First-principles data

r²SCAN gives SrCu<sub>2</sub>As<sub>2</sub> (C2/m) (no spin) a calculated electronic band gap of 0.00 eV. When SrCu2As2 (I4/mmm) is measured, the band gap is 0 eV (metallic, no gap).
r²SCAN predicts that CuAl<sub>3</sub>Sb<sub>2</sub>Te<sub>2</sub> (Pmc2<sub>1</sub>) has a calculated electronic band gap of 1.21 eV.
HSE gives Al6WO12 (P1) a calculated electronic band gap of 4.33 eV.
r²SCAN predicts that YTh2H6 (Cmmm) has a calculated electronic band gap of 0.00 eV.
r²SCAN gives Cs4HgGa12Sb6P4 (R-3) a calculated electronic band gap of 0.11 eV.
HSE predicts that InIrS3 (R-3) has a calculated electronic band gap of 1.81 eV.
HSE gives GeS (Cmcm) a calculated electronic band gap of 0.60 eV. Measurements on GeS (orthorhombic) find a band gap of 1.6 eV (indirect).
r2SCAN+rVV10 predicts that Zn2Ge3Te5 (R3m) has a calculated electronic band gap of 1.01 eV.
r²SCAN predicts that Sr<sub>3</sub>Sc<sub>4</sub>O<sub>8</sub> (R-3m) has a calculated electronic band gap of 0.00 eV.
G0W0 with spin-orbit coupling predicts that BiMgCdAlTe<sub>2</sub> (R3m) has a calculated electronic band gap of 0.62 eV.
HSE predicts that DyVO<sub>4</sub> (I4<sub>1</sub>/a) (remark: 4f levels left out) has a calculated electronic band gap of 4.36 eV. In experiments on DyVO4 (I41/amd), the band gap is 3.65 eV (powder, diffuse reflectance).
HSE gives SiS<sub>2</sub> (I-4) a calculated electronic band gap of 3.84 eV.
HSE gives Mg<sub>4</sub>B<sub>6</sub>O<sub>12</sub>Te (I-43m) a calculated electronic band gap of 6.42 eV.
r2SCAN+rVV10 predicts that AgScS<sub>2</sub> (P3m1) has a calculated electronic band gap of 1.77 eV.
HSE gives Cu<sub>3</sub>TaTe<sub>2</sub>Se<sub>2</sub> (Cmm2) a calculated electronic band gap of 1.96 eV.
HSE gives Tl2Ta2Si3O12 (P213) a calculated electronic band gap of 5.48 eV.